Formula	Space group	Case	Method	Remark	Result	observed
La2RuPt3As4	P-4m2	neutral Vac_{As} (site 3 of 3), 30-atom cell, from the pure elements	r²SCAN	-	defect formation energy 3.3 eV	-
Mg3Cd2ZnTe6	P-4m2	-	HSE06	-	computed widest DOS gap near the Fermi level E_F 2.347 eV; computed E_LUMO − E_HOMO 2.347 eV	-
Pd3Ag8	C2/m	-	r²SCAN	-	smallest interatomic separation 2.832 Å	-
CaLa2Zn	Immm	(001) surface, 12.3 Å film	LDA	-	mean density of states in a window of roughly ±0.2 eV centred on E_F 1.408 states/eV per atom	-
Mn3B2	P4/mbm	(101) surface, 5.1 Å film	HSE06	doubtful	E_vac − E_F 4.0 eV	-
Ba2As	-	(100) film, about 10 Å thick, with La for the outermost Ba	HISS+SOC	-	computed band gap 0.0 eV	-
BaCuGa3	I4mm	neutral O interstitial, 25-atom cell, from the pure elements	r2SCAN+D3(BJ)-ATM	-	defect formation energy -2.6 eV	-
YNb2Ru3	P4/mmm	-	PBEsol	-	mean density of states in a window of roughly ±0.2 eV centred on E_F 0.900 states/eV per atom; Voigt–Reuss–Hill shear modulus 60.67 GPa; Hill-averaged Young's modulus 162.3 GPa; elastic modulus C11 295.1 GPa; elastic modulus C12 118.6 GPa; elastic modulus C13 126.9 GPa	-
MgScCu2	Fm-3m	(110) surface, 6.7 Å film	HSEsol	-	E_vac − E_F 3.6 eV	-
Mg2Pb3S3Se2	R-3m	(11-20) surface, 4.0 Å film	PBEsol	-	VBM depth below vacuum 5.3 eV	-
AuIn2Sn2Sb	R-3m	-	r²SCAN	-	V/N 26 Å3/atom	-
Sr4CaCdPNBi2	P4mm	-	r²SCAN	-	V/N 30 Å3/atom	-
keatite (SiO2)	-	Se_{O} (site 1 of 3), 1 in 24	r²SCAN	doubtful: the cell isn't fully relaxed	computed widest DOS gap near the Fermi level E_F 4.708 eV; computed E_LUMO − E_HOMO 4.708 eV	undoped SiO2 (phase not stated): band gap = 9.0 eV (300 K)
rocksalt GaP	-	(001) surface, 10.2 Å film	PBEsol	-	E_vac − E_F 4.7 eV	GaP (F-43m): work function = 4.8 eV
SrYAuSe3	Cmcm	-	PBEsol	-	computed widest DOS gap near the Fermi level E_F 1.048 eV; computed E_LUMO − E_HOMO 1.048 eV	-
Cu4Al	I4/m	(100) surface, 8.6 Å film	PBEsol	-	E_vac − E_F 4.4 eV	-
ordered Mg0.5Zn0.5O	Pmma	(100) surface, 14.8 Å film	r2SCAN+D4	-	conduction band minimum below the vacuum level 2.3 eV	-
Y2LuScO6	P21/c	(010) surface, 10.9 Å film	HSE06	-	VBM depth below vacuum 6.4 eV	-
MnGa	R-3m	-	PBEsol	-	lattice parameter along the a axis 12.32 Å; unit-cell parameter c 7.624 Å	a = 12.605, c = 8.042 Å (single crystal, single-crystal X-ray diffraction)
In3AlGa2N5As	Cm	-	BLYP	doubtful: it includes the strain energy of another functional's geometry	mixing energy relative to In3Ga3N5As and In3Al3N5As in the Cm structure -3.500 meV atom⁻¹	-
CaMg6Zn6	P6/mmm	neutral Ca-on-Zn antisite, 39-atom cell	PBEsol	-	mean density of states in a window of roughly ±0.4 eV centred on E_F 0.344 states/eV per atom	-
Cr2NiB2	P4/mbm	neutral Cr_{Ni}, 40-atom cell	LDA	-	mean density of states in a window of roughly ±0.4 eV centred on E_F 0.739 states/eV per atom	-
BaGaAl	P4/nmm	(100) surface, 4.4 Å film	optB88-vdW	-	VBM depth below vacuum 2.9 eV	-
YVGe	P4/nmm	(100) surface, 9.6 Å film	r²SCAN	doubtful	magnetic moment per atom 0.1 Bohr magnetons per atom	-